With r2SCAN, we obtain for hexagonal BP (boron phosphide) in P6₃mc, hexagonal a net magnetization of 0.0 μ_B/atom.
Calculations on tetragonal Ru₂MgS₃ in I4/mmm, tetragonal with r2SCAN yield an E_form of -0.7 eV per atom.
With r2SCAN, we obtain for hexagonal Hf₂CsN₃ in P6₃/mmc, hexagonal a shear modulus μ of 76 GPa and an E-modulus of 194 GPa.
Calculations on Cs6Tl2YTe4F23 in P2/m with r2SCAN+rVV10 yield a shear modulus μ of 7 GPa and an E-modulus of 19 GPa.
Calculations on cubic NbBiK₂O₆ in P23, cubic with r2SCAN yield a bulk modulus B0 of 75 GPa.
With HSE06, we obtain for PbBi2O4 in P21 a calculated E_gap of 2.4 eV.
Calculations on trigonal Al₄Zn₂Ag₃Pd₃ in P3̄m1, trigonal with revTPSS yield a D_calc of 8.30 g/cm³ and a DOS at the Fermi level of 0.26 per eV per atom.
Calculations on Zr2SbN2 in P-3m1 with PBEsol yield a V/N of 17 Å^3/atom.
Calculations on tetragonal InHg₂LiTe₄ in I4̄2m, tetragonal (face: (0 0 1)) with r2SCAN+rVV10 yield an area fraction of {001} facets in the Wulff shape of 29 %.
Calculations on the (511) surface of SrNd2Ga2O7 in Cc with r2SCAN yield a surface energy σ of 1.4 J m⁻².
With r2SCAN+rVV10, we obtain for orthorhombic NbSnO₄ in Cmmm, orthorhombic an E_form of -2.4 eV per atom.
Calculations on hexagonal Mo₇W₆CrTe₂₈ in P6̄, hexagonal with r2SCAN+rVV10 yield a net magnetization of 0.0 μ_B/atom.
Calculations on hexagonal Y₅Ge₃ in P6₃/mcm, hexagonal with r2SCAN+rVV10 yield an E_form of -0.9 eV per atom. Experimentally, it has a formation enthalpy of -718.4 kJ/mol (298.15 K).
Calculations on tetragonal ordered Hf₀.₅Ti₀.₅Fe in P4/mmm, tetragonal with r2SCAN yield a bulk modulus B0 of 191 GPa.
With r2SCAN, we obtain for rhombohedral Hf₃N₄ (hafnium(IV) nitride) in R3̄m, rhombohedral a calculated smallest direct gap of 1.97 eV. In the lab, Hf3N4 (cubic (c-Hf3N4), I-43d) shows a band gap of 1.8 eV.
Calculations on CsLuW2O8 in P-3m1 with r2SCAN yield an EST (electron) of 0.80 eV, a self-trapped electron level depth of 2.29 eV and a depth of the self-trapped electron level on W of 2.29 eV.
With HSE06, we obtain for orthorhombic NiMg₂O₃ in Immm, orthorhombic a largest atomic magnetic moment of 1.69 μ_B, a magnetization of 0.00 T and an energy gain of the FM state over the most stable alternative spin configuration of -46 meV per magnetic atom.
Calculations on monoclinic CdCu₂GeO₄ in C2/c, monoclinic with r2SCAN yield a net magnetization of 0.0 μ_B/atom.
Calculations on Mg2Zn22S23 in Pm with r2SCAN yield a bulk modulus B0 of 72 GPa.
Calculations on monoclinic Ga₂Pd₂Rh₄Mn₃Ge(001) surface in P2₁/m, monoclinic with r2SCAN yield a workfunction of 4.6 eV.
Calculations on orthorhombic ordered RbAgTe₀.₅S₀.₅ in Pmma, orthorhombic with HSE06+D3 yield a V/N of 27 Å^3/atom.
Calculations on cubic Al₂Y₆N in Fm3̄m, cubic with r2SCAN+rVV10 yield a D_calc of 4.56 g/cm³, an energy relative to the most stable decomposition products of 75 meV atom⁻¹, a cohesive energy of 4.91 eV per atom and a DOS at the Fermi level of 0.82 per eV per atom.
Calculations on rhombohedral InZn₅Te₆ in R3m, rhombohedral with r2SCAN yield an E_form of -0.5 eV per atom.
Calculations on the (103) surface of Pb2AcBr2F5 in P4/nmm with r2SCAN+rVV10 yield a surface energy σ of 0.6 J m⁻².
Calculations on rhombohedral Cr₄Ag₃S₈ in R3m, rhombohedral with r2SCAN yield an E_form of -0.7 eV per atom.
With r2SCAN, we obtain for tetragonal W₄TaGeB₂(114) surface in I4/mcm, tetragonal a surface energy σ of 2.8 J m⁻².
Calculations on rhombohedral Zr₅Sc₂O₁₃ in R3, rhombohedral with r2SCAN yield a high-frequency dielectric constant ε∞ (r2SCAN) of 4.87.
With r2SCAN, we obtain for hexagonal Cu₃Mg₂Li in P6₃/mmc, hexagonal a V/N of 14 Å^3/atom.
Calculations on monoclinic TaAcO₄ in C2/c, monoclinic with r2SCAN+rVV10 yield a V/N of 15 Å^3/atom.
With r2SCAN, we obtain for trigonal Rh₃CaTe₆ in P3̄1m, trigonal a calculated E_gap of 0.0 eV.
Calculations on orthorhombic ordered Ga₀.₅Al₀.₅Sb in Pmn2₁, orthorhombic with r2SCAN+rVV10 yield a bulk modulus B0 of 57 GPa.
Calculations on hexagonal MoMgN₂(101̄0) surface in P6₃/mmc, hexagonal with r2SCAN yield a surface energy σ of 2.6 J m⁻².